Calculated properties

Crystal & Space group & Case & Theory & Remark & Result & expt. \\
\hline
Sn$_{2}$Ge$_{3}$Se$_{3}$Te$_{2}$ & Cm, no. 8 & neutral germanium vacancy (V$_{\mathrm{Ge}}$) (site 1 of 3), 30-atom cell, from the pure elements & GGA-PBEsol & - & ΔE$_{f}$ 0.50 eV & - \\
TeSe5 & P1 & Bi substituting for Se (site 1 of 5), 1 in 25 & GGA-PBE & - & a-axis length 4.450 angstrom; lattice parameter b 6.798 angstrom; c-axis lattice parameter 6.916 angstrom; mean dopant-site bond length (CN = 2) 2.756 angstrom; relative change in volume per atom -1.689 % & - \\
SrHfSb4 & Aem2 & Sc substituting for Hf, 1 in 4 & GGA-PBE & doubtful & substitution energy -0.84 eV & - \\
PdNi & R-3m, no. 166 & (10-11) face, 7.0 Å film & r²SCAN & - & net spin moment 0.60 Bohr magnetons per atom & - \\
GeSi2C2Sn & P3m1 & Ga substituting for Ge, 1 in 4 & LDA & doubtful: it includes the strain energy of another functional's geometry & substitution energy -0.08 eV & - \\
BaNCSCl & P2$_{1}$/m, no. 11 & - & GGA-PBEsol & - & a-axis length 5.824 angstrom; lattice parameter b 4.590 angstrom; c-axis lattice parameter 8.580 angstrom; theoretical density 3.385 g/cm3; mean nearest-neighbor separation 1.993 angstrom; lattice parameter β (conventional cell) 99.07 ° & a = 5.886, b = 4.658, c = 8.644 Å (single crystal, single-crystal X-ray diffraction, on the paper's own axes) \\
InGa$_{2}$As$_{2}$Bi & P3m1, no. 156 & (11-20) face, 6.4 Å film & GGA-PBEsol & - & E$_{vac}$ − E$_{CBM}$ 4.37 eV & - \\
W$_{5}$Mo$_{2}$ & Fmmm, no. 69 & (100) face, 4.8 Å film & r²SCAN & - & density of states N(E) averaged over approximately E$_{F}$ ± 0.2 eV 0.893 states/eV per atom & - \\
BAlAs2 & P3m1 & - & LDA & - & calculated energy gap between occupied and unoccupied states 0.147 eV & - \\
HfZrS$_{3}$Se & P3m1, no. 156 & - & PBE+D3(BJ) & - & calculated width of the largest electronic gap close to E$_{F}$ 0.367 eV; calculated energy gap between occupied and unoccupied states 0.367 eV & - \\
cubic CsO$_{4}$Cl & F-43m, no. 216 & (001) face, 12.1 Å film & PBE0@PBE & - & calculated energy band gap 8.07 eV & - \\
Ti$_{2}$N$_{2}$ClBr & R3m, no. 160 & isolated sheet, 1 layer & PBE+D3(BJ) & - & ΔH$_{f}$ -1.52 eV per atom & - \\